DFT results

Q: What does HSE06@PBE give for orthorhombic ZrSnO₄ (Cmmm, orthorhombic)?
A: The calculated energy band gap is 4.0 eV.

Task: estimate the r²SCAN+rVV10 result for TiS2 (P63/mmc) (-1.5% uniaxial strain along [0001]).
Answer: calculated energy band gap 0.0 eV
In the lab, unstrained TiS2 (CdI2 type, P-3m1) shows a band gap of 0.3 eV (single crystal).

Q: What does r²SCANh give for PbSnO3 (P4mm)?
A: The calculated energy band gap is 2.5 eV.
When PbSnO3 (Fd-3m) is measured, the band gap is 2.8 eV (powder, UV-vis diffuse reflectance).

Q: What does DFT-PBEsol give for monoclinic ZnCdO₂ (Cm, monoclinic) (-2% biaxial strain in the (010) plane) (remark: doubtful: the gap is so narrow that the bands may be crossed or inverted)?
A: The calculated energy band gap is 0.1 eV.

Q: What does GLLB-SC give for monoclinic SnGe₂Si₃N₈ (C2/m, monoclinic) (+3.6% uniaxial strain along [100], other dimensions held)?
A: The calculated energy band gap is 2.5 eV.

Q: What does DFT-PBEsol give for hexagonal MnSe (manganese selenide) (P6₃/mmc, hexagonal) (+0.5% uniaxial strain along [0001])?
A: The calculated energy band gap is 0.0 eV.
Measurements on unstrained MnSe (NaCl type, Fm-3m) find a band gap of 2.5 eV.

Task: estimate the rev-vdW-DF2 result for trigonal V₂Mo₂Se₃Te₅ (P3m1, trigonal).
Answer: calculated energy band gap 0.0 eV

Q: What does DFT-HSE06 give for a two-dimensional structure of ScInSe₂Te?
A: The calculated energy band gap is 0.9 eV.

Q: What does HSE06@PBE give for trigonal InGaP₂ (P3m1, trigonal) (+1.6% biaxial strain in the (0001) plane)?
A: The calculated energy band gap is 1.2 eV.
In experiments on unstrained Ga0.5In0.5P (alloy, F-43m), the band gap is 1.98 eV.

Task: estimate the rSCAN result for YAlO3 (Cm).
Answer: calculated energy band gap 2.8 eV

Task: estimate the PBE+D3(BJ) result for VSn2S3Se3 (P3m1).
Answer: calculated energy band gap 0.0 eV

Task: estimate the B3LYP result for tetragonal Hg₃SeTe₂ (I-4m2, tetragonal).
Answer: calculated energy band gap 0.2 eV

Task: estimate the DFT-r2SCAN result for tetragonal Sr₂FeTaO₆ (P4/mmm, tetragonal) (+0.8% uniaxial strain along [100]).
Answer: calculated energy band gap 0.0 eV
When Sr2FeTaO6 (alloy, Pnma) is measured, the band gap is 2.08 eV (nanostructure, diffuse reflectance).

Q: What does HSE06@PBE give for sapphire (alumina) (at 10 GPa)?
A: The calculated energy band gap is 8.5 eV.
When Al2O3 (corundum (alpha), R-3c) at ambient pressure is measured, the optical gap is 8.8 eV (300 K, optical spectroscopy).

Q: What does DFT-PBEsol give for orthorhombic HfTaNbN₃ (Imm2, orthorhombic) (at 8 GPa)?
A: The calculated energy band gap is 0.0 eV.

Q: What does DFT (LDA) give for cubic AgBr (silver bromide) (F-43m, cubic) (+1.5% biaxial strain in the (001) plane)?
A: The calculated energy band gap is 0.8 eV.
Experiment gives unstrained AgBr (Fm-3m) a band gap of 2.5 eV (powder, UV-vis diffuse reflectance).

Q: What does DFT-PBEsol give for cubic VNiSi (F-43m, cubic) (+4.5% biaxial strain in the (111) plane)?
A: The calculated energy band gap is 0.0 eV.

Q: What does DFT-HSE06 give for cubic Al₃GaAs₄ (P-43m, cubic) (-2.25% biaxial strain in the (111) plane, other dimensions held)?
A: The calculated energy band gap is 1.9 eV.
Experimentally, unstrained Ga0.25Al0.75As (alloy, F-43m) has a band gap of 2.0 eV (300 K, indirect, Schottky barrier photoresponse).

Q: What does DFT-HSE06 give for rhombohedral SiGe (R-3m, rhombohedral) (+2% biaxial strain in the (0001) plane, other dimensions held)?
A: The calculated energy band gap is 0.8 eV.
As measured, Si0.5Ge0.5 (alloy, amorphous) has an optical gap of 1.45 eV (film, hydrogenated a-Si,Ge:H, about 50 at.% Ge, glow discharge, Tauc plot).

Q: What does PBEsol0 give for WMoSe2Te2 (P-6m2) (-1.2% biaxial strain in the (0001) plane)?
A: The calculated energy band gap is 1.6 eV.

Task: estimate the HSE06@PBE result for monoclinic hafnium oxide.
Answer: calculated energy band gap 5.8 eV
In the lab, it shows a band gap of 6.0 eV (monoclinic, approximate).

Q: What does DFT (LDA) give for monoclinic SnGe₃Se₃Te (Pm, monoclinic) (-0.75% uniaxial strain along [010])?
A: The calculated energy band gap is 0.4 eV.

Task: estimate the DFT-PBE result for rhombohedral Co₃PdSi₄ (R3, rhombohedral) (+2% biaxial strain in the (10-10) plane, other dimensions held).
Answer: calculated energy band gap 0.0 eV

Task: estimate the GFN1-xTB (tight binding) result for orthorhombic Mo₃ReS₈ (Pmm2, orthorhombic) (+3% uniaxial strain along [100]) (remark: doubtful: it relaxed to a cell whose proportions differ from the given one's by over 8%).
Answer: calculated energy band gap 0.0 eV